{"formula": "rhombohedral ZrVO3 (zirconium vanadium oxide)", "sg": "R3c", "xc": "r2SCAN+U", "calculated Kane energy at the minimum direct band gap [eV]": 0.10, "calculated absorption onset relative to the band gap [eV]": 0.16, "optical birefringence at 589 nm": 0.224, "refractive index at 589 nm": 2.96}
{"formula": "trigonal Sb2Te(10-14)", "sg": "P-3m1", "xc": "r2SCAN+rVV10", "work function Φ [eV]": 4.36}
{"formula": "rhombohedral WB2S4(11-20)", "sg": "R3m", "xc": "r2SCAN+rVV10", "surface energy σ [J m⁻²]": 1.74}
{"formula": "orthorhombic NaYSnTe3 (sodium yttrium tin telluride)", "sg": "Imm2", "case": "temperature: 600, bands: hse06, carriers: holes, doping: 19", "xc": "strained cells' levels (r2SCAN, without spin-orbit coupling)", "valence-band deformation potential [eV]": 1.8}
{"formula": "hexagonal barium disilicide", "sg": "P63/mmc", "xc": "DFT (r2SCAN)", "atomic volume [Å3/atom]": 25.3, "experimental value": "BaSi2 (P-3m1): volume = 25.20 Å³/atom (diffraction)"}
{"formula": "monoclinic Ga3BN2", "sg": "P21/c", "xc": "hybrid DFT (HSE06)", "calculated band gap Eg [eV]": 0.00}
{"formula": "monoclinic Ra2SiO4", "sg": "C2/m", "xc": "Boltzmann equation in the hybrid HSE06", "wave-like tunneling fraction of κL at room temperature from the Boltzmann transport equation with HSE06 [%]": 15.70, "κL anisotropy (max/min) at room temperature from the HSE06 phonon BTE": 1.51, "smallest eigenvalue of κ_lat (HSE06, phonon BTE, T = 300 K) [W/m-K]": 1.04, "mean relative phonon linewidth at room temperature (BTE, HSE06) [%]": 3.57, "orientation-averaged phonon thermal conductivity at room temperature calculated with the HSE06 hybrid functional [W/m-K]": 1.32}
{"formula": "Al2SeO6", "sg": "Pnnm", "case": "temperature: 300", "xc": "Boltzmann equation in r2SCAN", "avg. lattice thermal conductivity (LTC) at room temperature with the r2SCAN meta-GGA [W/m-K]": 27.1, "r2SCAN BTE phonon thermal conductivity κph in the direction of poorest heat conduction at room temperature [W/m-K]": 22.65, "ratio of κL in the most conductive direction to that in the least conductive at room temperature (Boltzmann transport, r²SCAN)": 1.34, "r2SCAN Boltzmann-equation mean phonon linewidth relative to frequency at room temperature [%]": 0.75, "off-diagonal share of the lattice thermal conductivity at room temperature from r2SCAN Boltzmann transport [%]": 1.47}
{"formula": "SrCo2Ga3Al6", "sg": "P6/mmm", "case": "(20-21) surface, no spin", "xc": "DFT (r2SCAN)", "work function Φ [eV]": 4.16}
{"formula": "MgNbB4", "sg": "Pmma", "case": "(011) surface", "xc": "DFT (r2SCAN)", "surface energy σ [J m⁻²]": 2.63}
{"formula": "tetragonal CuFe4AlS8 (copper iron aluminum sulfide)", "sg": "P-4", "xc": "DFT (r2SCAN)", "rigidity modulus [GPa]": 23, "modulus of elasticity in tension [GPa]": 59}
{"formula": "tetragonal IrAl5As4Te2", "sg": "P42/mmc", "xc": "hybrid DFT (HSE06)", "calculated smallest direct gap [eV]": 0.51}
{"formula": "LN-type zinc metatitanate", "xc": "DFT (r2SCAN)", "remark": "without LO-TO splitting", "maximum zone-center phonon frequency (no LO-TO splitting) [cm⁻¹]": 783}
{"formula": "monoclinic Rh8ZnSi3 (rhodium zinc silicide)", "sg": "Pm", "case": "spin-orbit: if heavy", "xc": "DFT (r2SCAN)", "phonon-limited resistivity at room temperature along the most conductive direction (r2SCAN, with any spin-orbit correction) [uOhm cm]": 49.26, "maximum-to-minimum directional resistivity ratio from r2SCAN with any spin-orbit coupling correction": 1.26, "phonon-limited resistivity at 77 K from the Ziman formula (r2SCAN, including any spin-orbit correction) [uOhm cm]": 8.30, "temperature coefficient of the phonon-limited resistivity at room temperature (r2SCAN, with any spin-orbit correction) [% per K]": 0.367, "electron Drude lifetime τD at room temperature from r2SCAN, with spin–orbit correction if any [fs]": 11.1, "unscreened plasma frequency (r2SCAN, spin-orbit corrected where applicable) [eV]": 2.82}
{"formula": "NaLi11P4", "sg": "Pm-3m", "xc": "r2SCAN+rVV10, Reuss's bound at 300 K", "BR (300 K, r2SCAN) [GPa]": 39.5}
{"formula": "trigonal CuBe4CoO6 (copper beryllium cobalt oxide)", "sg": "P-3m1", "case": "temperature: 300", "xc": "hybrid DFT (HSE06)", "BTE-predicted c-direction phonon thermal conductivity κph at room temperature in HSE06 [W/m-K]": 45.20}